First-principles data

With r²SCAN+rVV10, we obtain for Cs4CuNi3As4 [P1] (remark: doubtful: it includes the strain energy of another functional's geometry) an excess enthalpy over a mechanical mixture of C2/m CsCuAs and C2/m CsNiAs of 1.373 meV/atom. Calculations on a (100)-oriented AlCa6Ga surface [I4/mmm] (7.9 Å thick) with HISS yield a workfunction of 3.02 eV. With HSE, we obtain for a (110)-oriented AgLa5Zn4 surface [P4/mmm] (5.3 Å thick) (remark: doubtful: it includes the strain energy of another functional's geometry) a specific surface energy of 0.87 J/m2. Calculations on Hf2SeTe3 [Pm] with rVV10 yield a bulk modulus B0 of 29 GPa. Calculations on Sr_Y (next to 1 Ni and 6 Pt) in NiPt2Y3 [P2_1/m] (on 1 of 12 sublattice sites) with GGA-PBEsol yield a ΔE_sub of 1.31 eV. With AM05, we obtain for Se3Sr [P-42_1m] (remark: doubtful) a harmonic mean of the directional hole effective masses of 2.365 m0. With r²SCAN, we obtain for a (010)-oriented CdSeTeZn surface [Cc] (8.6 Å thick) a specific surface energy of 0.32 J/m2. Calculations on V_Zr (q = 0) (site 2 of 2) in Mo3N6TiZr2 [P312] (cell size N_atoms = 36) with r²SCAN yield a mean radial displacement of the defect's first coordination shell (positive outward) of 0.041 Å and a maximum host-atom displacement Δr_max of 0.205 Å. Calculations on Ti2Pd2Ag [P4/mbm] with r²SCAN yield a mean atomic volume of 16.3 Å³ per atom. With PET-MAD-S 1.6 (machine-learned potential), we obtain for SbSc4Se2Te [P2/m] a bulk modulus B0 of 69 GPa. With GGA-PBEsol, we obtain for CuIn2Pd3 [P4/mmm] a calculated band-gap energy of 0.00 eV. With HSE, we obtain for a film with its surfaces parallel to the (100) planes of Al2Co2Ti (thickness ≈ 11 Å, Ge substituted for the outermost Al) a D(E) averaged from about 0.2 eV below to about 0.2 eV above EF of 0.303 states/eV per atom, a near-EF spin polarization of 22.96 % and a max. atomic spin moment ms of 1.845 μ_B. Calculations on L12 Pt3Zr with HSE12 yield a calculated band-gap energy of 0.00 eV. Calculations on a (001) film of TiPtAu (about 8 Å thick (on the ordered crystal's own axes), with Ag for the outermost Au) with r²SCAN yield a workfunction of 4.44 eV. Calculations on C_i (q = 0) in In8Mg2Ni [P4/mmm] (cell size N_atoms = 33) with HSE12 yield a D(E) averaged from about 0.4 eV below to about 0.4 eV above EF of 0.328 states/eV per atom. Calculations on the (101) surface of BeAg2I4 [I-42m] (5.6 Å film) with HISS yield a calculated band-gap energy of 4.41 eV. Calculations on H_i (q = 0) in PRuY [P-62m] (cell size N_atoms = 27) with GGA-PBEsol yield a D(E) averaged from about 0.4 eV below to about 0.4 eV above EF of 0.353 states/eV per atom. In the lab, CsH (Fm-3m) shows a formation enthalpy of -54.2 kJ/mol (at 298 K, from a table of recommended values). Calculations on B2 CsH with GGA-PBEsol yield an enthalpy of formation of -0.19 eV/atom. With r²SCAN+rVV10, we obtain for a (010)-oriented Ni3Sb2Sn2 surface [Cm] (8.1 Å thick) a specific surface energy of 1.14 J/m2. In the lab, undoped PbTe3Tl4 (tetragonal, I4/mcm) shows a band gap of 0.19 eV (single crystal, ellipsometry / UV-vis diffuse reflectance). With HSE, we obtain for Cl_Te (8-fold site) in PbTe3Tl4 [I4/mcm] (on 1 of 12 sublattice sites) a calculated maximum bandgap in the neighbourhood of the Fermi energy of 0.572 eV and a calculated E_gap (HOMO-LUMO) of 0.000 eV. Calculations on Au_Nb (q = 0) in AuNbZr2 [P4/mmm] (relative to the pure elements, supercell of 32 atoms) with HSE (remark: doubtful: it includes the strain energy of another functional's geometry) yield a defect formation enthalpy ΔHf of -0.70 eV. Calculations on a neutral Al interstitial in Ba3Au4Al4 [I-42m] (33-atom cell, from the pure elements) with r²SCAN yield a defect formation enthalpy ΔHf of 1.29 eV. Calculations on a (10-10)-oriented Ag2InO4Sc surface [P-3m1] (11.2 Å thick) with TM yield an electron affinity (EA) of 4.53 eV. With r²SCAN, we obtain for Mn_Co in CoInRhTi [I-4m2] (on 1 of 8 sublattice sites) a D(E) averaged from about 0.4 eV below to about 0.4 eV above EF of 0.395 states/eV per atom, a near-EF spin polarization of -13.64 %, a total spin magnetic moment of the cell of 1.151 μ_B and a max. atomic spin moment ms of 3.147 μ_B. Calculations on a (010)-oriented Cd3Se3TeZn surface [Cm] (4.3 Å thick) with HSE yield an electron affinity (EA) of 3.26 eV. With GGA-PBEsol, we obtain for InTaO4 [I41md] an optical transition energy (median) of 6.549 eV. Calculations on LaInZnTe2Se [Pm] with r²SCAN yield a mean atomic volume of 34.5 Å³ per atom. With WC, we obtain for a (100)-oriented Ga3RhSr surface [I4mm] (8.7 Å thick) a D(E) averaged from about 0.2 eV below to about 0.2 eV above EF of 0.635 states/eV per atom. With mBEEF, we obtain for a (101)-oriented Ir3Si surface [I4/mcm] (8.7 Å thick) a D(E) averaged from about 0.2 eV below to about 0.2 eV above EF of 0.757 states/eV per atom. With r²SCAN, we obtain for V_Mn (q = 0) (site 2 of 2) in Mn3O4 [I4_1/a] (28-atom cell, O-rich growth conditions) (remark: doubtful) a defect formation enthalpy ΔHf of -1.37 eV. With GGA-PBEsol, we obtain for La_Hf (13-fold site) in Hf5Te4 [I4/m] (La doping level: 6.67%) a D(E) averaged from about 0.4 eV below to about 0.4 eV above EF of 0.610 states/eV per atom. With r²SCAN, we obtain for a (10-10)-oriented InSbSe2 surface [R-3m] (12.0 Å thick) a specific surface energy of 0.19 J/m2.